First-principles data

PbZrO4 (space group #65) by SevenNet-l3i5 (machine-learned potential) => minimum optical phonon frequency ω_min at the Γ point (imaginary modes negative) 100.3 1/cm
NiCuO2 (space group #12), +0.5% biaxial strain in the (001) plane by r2SCAN (remark: doubtful) => minimum optical phonon frequency ω_min at the Γ point (imaginary modes negative) 147.0 1/cm
LuY3B4 (space group #8), +0.8% biaxial strain in the (001) plane by PBEsol => minimum optical phonon frequency ω_min at the Γ point (imaginary modes negative) 115.9 1/cm
AlS (space group #194), at 3 GPa by PET-OMAD-S+D3(BJ) (machine-learned potential) => minimum optical phonon frequency ω_min at the Γ point (imaginary modes negative) 57.27 1/cm
HfZr2C2N (space group #164) by PBEsol => minimum optical phonon frequency ω_min at the Γ point (imaginary modes negative) 142.8 1/cm, ρ_ph(300 K) in the ab plane 9.945 uOhm cm, phonon-limited resistivity along the c axis at room temperature 14.29 uOhm cm, λ_e-ph 0.300, electron mean free path at room temperature 14.44 nm
Ga2Ru3Sr (space group #191) by r2SCAN (remark: doubtful) => minimum optical phonon frequency ω_min at the Γ point (imaginary modes negative) 64.84 1/cm
GaSBr (space group #12) by BEEF-vdW => minimum optical phonon frequency ω_min at the Γ point (imaginary modes negative) 35.04 1/cm
Zn3Ni2Zr (space group #191) by PBEsol (remark: doubtful: two programs disagree under PBEsol) => minimum optical phonon frequency ω_min at the Γ point (imaginary modes negative) 33.52 1/cm
MoW2Ta2 (space group #107), +3% uniaxial strain along [100] by PBEsol => minimum optical phonon frequency ω_min at the Γ point (imaginary modes negative) 94.24 1/cm
Ag2IrTi (space group #123) by PET-OMat-S (machine-learned potential) => minimum optical phonon frequency ω_min at the Γ point (imaginary modes negative) 68.64 1/cm
L12 InPt3 by PET-OMat-S (machine-learned potential) => minimum optical phonon frequency ω_min at the Γ point (imaginary modes negative) 93.81 1/cm
SnSiGe2 (space group #6), +2% uniaxial strain along [010] by GFN1-xTB (tight binding) => minimum optical phonon frequency ω_min at the Γ point (imaginary modes negative) 12.74 1/cm
MgAl2Se4 (space group R-3m) by rVV10 => minimum optical phonon frequency ω_min at the Γ point (imaginary modes negative) 40.18 1/cm
Nb6As5P (space group #189) by r2SCAN => minimum optical phonon frequency ω_min at the Γ point (imaginary modes negative) 139.3 1/cm
CuHgSe2 (space group #156) by PBEsol => minimum optical phonon frequency ω_min at the Γ point (imaginary modes negative) 16.41 1/cm
SrLa2AlN (space group P4/mmm) by PBEsol => minimum optical phonon frequency ω_min at the Γ point (imaginary modes negative) 31.36 1/cm
beta-cristobalite SiO2 (space group #122) by r2SCAN => minimum optical phonon frequency ω_min at the Γ point (imaginary modes negative) 140.4 1/cm, average κ_L at room temperature 11.20 W/m-K, κ_ph(300 K) perpendicular to the c axis 11.53 W/m-K, κ_L along the c axis at room temperature 10.53 W/m-K, Tr(κ_L)/3 at room temperature with zero isotopic mass variance 11.21 W/m-K [experiment: SiO2 (P3121): thermal conductivity 6.2 W/(m K) (in the basal plane, 295 K, beam-offset frequency-domain thermoreflectance); SiO2 (amorphous, fused quartz): thermal conductivity 1.38 W/(m K) (300 K); SiO2 (α-quartz, P3121): thermal conductivity 10.4 W/(m K) (single crystal, along c, 300 K)]
Au3Ag2 (space group C2/m), +1.2% biaxial strain in the (001) plane by PBEsol => minimum optical phonon frequency ω_min at the Γ point (imaginary modes negative) 68.12 1/cm
PdSc3O (space group #140) by MACE-MPA-0 (machine-learned potential) => minimum optical phonon frequency ω_min at the Γ point (imaginary modes negative) -40.02 1/cm
SrClBr (space group #166), on the lattice of BaClBr by HSE06 => minimum optical phonon frequency ω_min at the Γ point (imaginary modes negative) 44.16 1/cm
CaGeN (space group P4/nmm), +1% uniaxial strain along [001] by HISS => minimum optical phonon frequency ω_min at the Γ point (imaginary modes negative) 135.7 1/cm
InZn6Y2 (space group #164) by PBEsol => minimum optical phonon frequency ω_min at the Γ point (imaginary modes negative) 85.99 1/cm
AuPS2 (space group #8), +2.4% uniaxial strain along [001] by PET-OMAD-S+D3(BJ) (machine-learned potential) => minimum optical phonon frequency ω_min at the Γ point (imaginary modes negative) 76.48 1/cm
InLiS2 (space group #156) by PET-MAD-S 1.6 (machine-learned potential) => minimum optical phonon frequency ω_min at the Γ point (imaginary modes negative) 110.4 1/cm
1T-SiTe2, +2.4% biaxial strain in the (0001) plane, other dimensions held by LDA => minimum optical phonon frequency ω_min at the Γ point (imaginary modes negative) 81.39 1/cm
body-centered cubic SF6, at 2 GPa by r2SCAN+D3(BJ) => minimum optical phonon frequency ω_min at the Γ point (imaginary modes negative) -58.59 1/cm
VSi2 (space group Fddd), -1.5% biaxial strain in the (100) plane, other dimensions held by SevenNet-l3i5 (machine-learned potential) => minimum optical phonon frequency ω_min at the Γ point (imaginary modes negative) 158.4 1/cm
CaAlF6 (space group Fm-3m), +1.5% uniaxial strain along [111], other dimensions held by r2SCAN => minimum optical phonon frequency ω_min at the Γ point (imaginary modes negative) 49.55 1/cm
CsBrF2 (space group #166), -1.5% biaxial strain in the (0001) plane by PBEsol => minimum optical phonon frequency ω_min at the Γ point (imaginary modes negative) 68.58 1/cm, mean electronic dielectric constant ε_∞ 2.793, directionally averaged long-wavelength refractive index 1.671, double refraction (n_e − n_o) 0.223
Au4Sc (space group #87), +2.4% uniaxial strain along [110], other dimensions held by PET-OMat-S (machine-learned potential) => minimum optical phonon frequency ω_min at the Γ point (imaginary modes negative) 63.01 1/cm
TaZr2N3 (space group #71) by r2SCAN => minimum optical phonon frequency ω_min at the Γ point (imaginary modes negative) 64.50 1/cm
Cu2SrO4 (space group #88) by r2SCAN => minimum optical phonon frequency ω_min at the Γ point (imaginary modes negative) 143.5 1/cm, average κ_L at room temperature 13.98 W/m-K, κ_ph(300 K) perpendicular to the c axis 13.74 W/m-K, κ_L along the c axis at room temperature 14.45 W/m-K, Tr(κ_L)/3 at room temperature with zero isotopic mass variance 14.07 W/m-K